Simulation summary

1. PtTiSi2 in Pm, uniaxial strain ε = +2% along [100]: PBE density of states N(E) averaged over approximately E_F ± 0.4 eV 0.609 states/eV per atom
2. Zn2CoO3 in Cmc21, spins antiparallel between neighbouring (001) planes: PBE (remark: doubtful) density of states N(E) averaged over approximately E_F ± 0.4 eV 0.169 states/eV per atom
3. Mo3NbS8 in P-6m2: PBE+D3(BJ) (remark: doubtful) density of states N(E) averaged over approximately E_F ± 0.4 eV 0.187 states/eV per atom
4. MoTi2NbS8 in P-6m2, uniaxial strain ε = +0.8% along [11-20]: optB88-vdW density of states N(E) averaged over approximately E_F ± 0.4 eV 0.385 states/eV per atom
5. niobium dioxide in C2/m, uniaxial strain ε = -4.5% along [001]: optB88-vdW (remark: doubtful: the average over energy may be far from the value at the Fermi level itself, and can even change the other way) density of states N(E) averaged over approximately E_F ± 0.4 eV 0.322 states/eV per atom
6. ReW3S4Se4 in P3m1, ε_biax = +1% in the (0001) plane: PBE+D3(BJ) density of states N(E) averaged over approximately E_F ± 0.4 eV 0.248 states/eV per atom, elastic strain energy 2.185 meV atom⁻¹, mean in-plane stress σ_∥ (positive = tensile) 1.982 GPa
7. Bi3Eu in P4/mmm: WC density of states N(E) averaged over approximately E_F ± 0.4 eV 1.099 states/eV per atom, largest local magnetic moment (spin contribution) 6.745 Bohr magnetons
8. SnIr2Mn2Si in Pmn21: PBE density of states N(E) averaged over approximately E_F ± 0.4 eV 0.515 states/eV per atom, spin polarisation near the Fermi level -18.95 %, largest local magnetic moment (spin contribution) 3.562 Bohr magnetons
9. vanadium monosulfide in Cmcm: RPBE (remark: doubtful: a missing or small moment may come from starting with too little spin, or none) density of states N(E) averaged over approximately E_F ± 0.4 eV 0.857 states/eV per atom
10. fcc cobalt, spins antiparallel between neighbouring (111) planes: PBEsol density of states N(E) averaged over approximately E_F ± 0.4 eV 2.164 states/eV per atom, largest local magnetic moment (spin contribution) 0.000 Bohr magnetons, relative energy (reference: run with ferromagnetic initial moments) 128.9 meV per Co atom; vs experiment: Co (cubic close-packed (fcc), nanocrystalline, Fm-3m): ordered moment = 1.8 μB (film, 21.6 nm, for Co, 300 K, SQUID magnetometry)
11. ordered Pd2Ge0.75Si0.25 in Pmm2, 8 GPa: LDA density of states N(E) averaged over approximately E_F ± 0.4 eV 0.418 states/eV per atom
12. PtSSe in Cm, P3m1 order: PBE+D3(BJ) (remark: doubtful) density of states N(E) averaged over approximately E_F ± 0.4 eV 0.188 states/eV per atom
13. Ni2FeMn in Imm2: PBEsol density of states N(E) averaged over approximately E_F ± 0.4 eV 1.365 states/eV per atom, largest local magnetic moment (spin contribution) 2.273 Bohr magnetons
14. ReWS4 in Pm: PBE+D3(BJ) density of states N(E) averaged over approximately E_F ± 0.4 eV 0.297 states/eV per atom
15. InB2Sb3 in P-6m2: PBE+D3(BJ) density of states N(E) averaged over approximately E_F ± 0.4 eV 0.340 states/eV per atom
16. Cd5Cu2 in P63/mmc, under uniaxial strain of +1.5% in the [0001] direction, other dimensions fixed: r²SCAN density of states N(E) averaged over approximately E_F ± 0.4 eV 0.249 states/eV per atom